DFT results

Task: estimate the HSE06 result for rhombohedral lithium calcium antimonide (Li4CaSb2) [R-3m] (remark: doubtful: it includes the strain energy of another functional's geometry).
Answer: heat of formation -0.9 eV/atom

Task: estimate the PET-MAD-S 1.6 (machine-learned potential) result for cubic Cu-In compound Cu7In [Fm-3m].
Answer: modulus of rigidity (Hill average) 53.60 GPa, E_VRH 140.5 GPa, elastic stiffness c11 159.2 GPa, elastic stiffness c12 105.7 GPa, elastic stiffness c44 85.16 GPa and Poisson's ratio (Voigt–Reuss–Hill average) 0.310

Q: What does r²SCAN give for monoclinic BaSr3Mg2Sb2As2 [Cm] (remark: doubtful)?
A: The ε_∞ (isotropic average) is 8.179 and the long-wavelength refractive index n_∞ averaged over polarisation directions is 2.860.

Task: estimate the HSE06 result for LN-type zinc metatitanate.
Answer: theoretical minimum direct energy gap 4.641 eV
Experiment gives ZnTiO3 (R-3) a band gap of 3.1 eV.

Task: estimate the GFN1-xTB (tight binding) result for rhombohedral graphite (C) [R-3m] (-1.2% biaxial strain in the (0001) plane).
Answer: volume per atom 8 Å³/atom
In experiments on unstrained C (R-3m), the volume is 8.74 Å³/atom (diffraction).

Q: What does PBEsol give for arsenopyrite-type FeAsTe (-2% uniaxial strain along [010]) (remark: without LO-TO splitting)?
A: The highest phonon wavenumber at q = 0 (without LO–TO splitting) is 341 1/cm.

Q: What does r²SCAN give for Mo3W2Al [P4/mmm]?
A: The ρ is 12.11 g/cm³, the average nearest-neighbor distance is 2.708 Å, the a-axis lattice constant is 3.164 Å, the c-axis length is 9.346 Å and the mean bond length between the Mo site and its 14 nearest neighbours is 2.907 Å.

Task: estimate the r²SCAN result for rhombohedral barium iridium arsenide (BaIrAs2) [R-3m].
Answer: theoretical band gap E_g 0.0 eV

Q: What does HISS give for ZrSnO4 [Cmmm]?
A: The wavenumber of the lowest-lying optical phonon at the Brillouin zone centre (negative if imaginary) is 138.4 1/cm.

Q: What does LDA give for monoclinic B4NP2As [Pm] (remark: doubtful: the gap is so narrow that the bands may be inverted)?
A: The electron effective mass m* is 0.51 mₑ.

Q: What does MS-PBEl give for tetragonal barium silver gallium germanide (BaAg2GaGe) [I-4m2]?
A: The volume per atom is 24 Å³/atom.

Task: estimate the SOGGA11 result for Mg2SeTe [R-3m] (+1% uniaxial strain along [1-100]).
Answer: wavenumber of the lowest-lying optical phonon at the Brillouin zone centre (negative if imaginary) 86.00 1/cm

Task: estimate the vdW-DF3-opt1 result for V8MoWAl2 [I4/mmm].
Answer: mean density of states in a window of roughly ±0.4 eV centred on E_F 0.960 states/eV per atom

Q: What does HSE06 give for ZnSnCl6 [R-3]?
A: The volume per atom is 24 Å³/atom.

Q: What does PBEsol give for chalcopyrite CuTlTe2 (-1.5% biaxial strain in the (001) plane)?
A: The volume per atom is 30 Å³/atom.

Q: What does r²SCAN give for cubic scandium aluminum oxide (Sc3AlO) [Pm-3m] (remark: without LO-TO splitting)?
A: The highest phonon wavenumber at q = 0 (without LO–TO splitting) is 497 1/cm.

Q: What does r²SCAN+rVV10 give for WMnFeAl [F-43m] (+2% biaxial strain in the (001) plane)?
A: The theoretical band gap E_g is 0.0 eV.

Q: What does PBEsol give for monoclinic silver strontium iodide (Ag2SrI4) [C2/m]?
A: The volume per atom is 38 Å³/atom.

Q: What does PET-MAD-S 1.6 (machine-learned potential) give for cubic Ti-Ru-Al compound TiRuAl2 [F-43m] (-1.2% biaxial strain in the (001) plane)?
A: The volume per atom is 14 Å³/atom.

Q: What does PBEsol give for orthorhombic magnesium zinc oxide (MgZn2O3) [Immm]?
A: The maximum zone-centre vibrational frequency of the computational cell is 568.2 1/cm.

Q: What does PBEsol give for monoclinic Sc6Se3Te2O [C2/m]?
A: The polycrystalline longitudinal sound velocity is 4.935 km s⁻¹, the transverse elastic wave velocity in the polycrystal is 2.707 km s⁻¹ and the elastic Debye temperature θ_D is 332.0 K.

Task: estimate the HSE06 result for orthorhombic ordered PbSe0.5Te0.5 [Pmm2].
Answer: wavenumber of the lowest-lying optical phonon at the Brillouin zone centre (negative if imaginary) -45.05 1/cm

Q: What does PET-OMat-S (machine-learned potential) give for Ta5Au [C2/m]?
A: The bulk modulus B_0 is 195 GPa.

Q: What does PET-OMat-S (machine-learned potential) give for ScRh2Cu [P4/mmm]?
A: The modulus of rigidity (Hill average) is 55.46 GPa, the E_VRH is 148.3 GPa, the elastic stiffness c11 is 207.2 GPa, the elastic stiffness c12 is 112.0 GPa, the elastic stiffness c13 is 137.2 GPa and the elastic stiffness c33 is 181.7 GPa.